First-principles data

Within PBE, Pb3BaHF7 (Amm2) (remark: doubtful) is found to have a harmonic mean of the directional hole effective masses of 4.484 m_0. MgZn2O3 (Cmc2_1) was studied in revTPSS, where its calculated maximum gap around the Fermi energy equals 1.612 eV and its calculated E_LUMO − E_HOMO equals 1.612 eV. In experiments on MgZn2O3 (alloy, P63mc), the band gap is 3.99 eV (film, optical transmission). Within r2SCAN+rVV10, aluminum-site zinc (site 1 of 3) in HAl5O8 (P6_3mc) (on 1 of 10 sublattice sites) is found to have a M_tot per cell of 1 μB and a maximum local spin moment of 0.227 μB. The (010) surface of Ga3P2As (Cm) (17.5 Å film) was studied in PBEsol, where its surface energy σ equals 0.77 J/m^2.